| Compound | Symmetry | Case | experiment | Method | Remark | Result |
|---|---|---|---|---|---|---|
| Ag2 Bi1 Ca2 Sb1 | Pmc2$_1$ | - | - | PBEsol0 | - | cell volume per atom 25 Å³/atom |
| As1 P6 Sb1 | Pm | - | - | HSE06+D3(BJ) | - | density of states N(E) averaged over approximately E$_F$ ± 0.4 eV 0.137 states/eV per atom |
| α-PbO2-type germanium(IV) oxide | - | sodium dopant on a germanium site (Na$_{Ge}$), 1 in 16 | - | GGA-PBEsol | - | total spin moment m$_s$ of the cell 3 Bohr magnetons; largest local magnetic moment (spin contribution) 0.388 Bohr magnetons |
| In4 Sb3 Se1 | I-42m | neutral antisite indium on the antimony sublattice (In$_{Sb}$) (site 1 of 2), 32-atom cell, from the pure elements | - | HSE | doubtful: it includes the strain energy of another functional's geometry | formation enthalpy -0.4 eV |
| Cr1 O6 Os1 Tl1(11-20) surface | P312 | 10.2 Å film | - | EV93 | - | largest local magnetic moment (spin contribution) 2.089 Bohr magnetons |
| Ba2GaAsP | Pmmn | (100) surface, 8.6 Å film | - | HSE | doubtful: it includes the strain energy of another functional's geometry | surface energy 0.3 J/m² |
| F8 Mg1 Ni3 | R-3m | 2D form, 2 layers | - | vdW-DF | - | net magnetic moment μ 0.5 Bohr magnetons per atom |
| indium(II) telluride(101) surface | I4/mcm | 5.4 Å film | bulk InTe (tetragonal TlSe-type, I4/mcm): band gap 0.4 eV (77 K, scanning tunnelling spectroscopy) | HSE | - | calculated minimum direct energy gap 1.036 eV |
| Cu4 Pd4 Pt1 | I4/mmm | - | - | PET-OMAD-S (machine-learned potential) | - | formation energy from the elements -0.1 eV per atom |
| ordered LiAl$_{0.75}$Ga$_{0.25}$Se$_2$ | I-4m2 | - | - | HSE | - | formation energy from the elements -1.2 eV per atom |
| beryllium monoxide | P6$_3$/m | neutral oxygen self-interstitial (O$_{i}$), 36-atom cell, Be-rich | - | r²SCAN | - | formation enthalpy 8.2 eV |
| Ba2 Cu1 Pt1 Zn6 | R-3m | - | - | GGA-PBEsol | - | density of states N(E) averaged over approximately E$_F$ ± 0.2 eV 0.552 states/eV per atom; modulus of rigidity (Hill average) 18.04 GPa; VRH Young's modulus 49.48 GPa; elastic stiffness coefficient c$_{11}$ 102.8 GPa; elastic stiffness coefficient c$_{12}$ 53.95 GPa; elastic stiffness coefficient c$_{13}$ 47.86 GPa |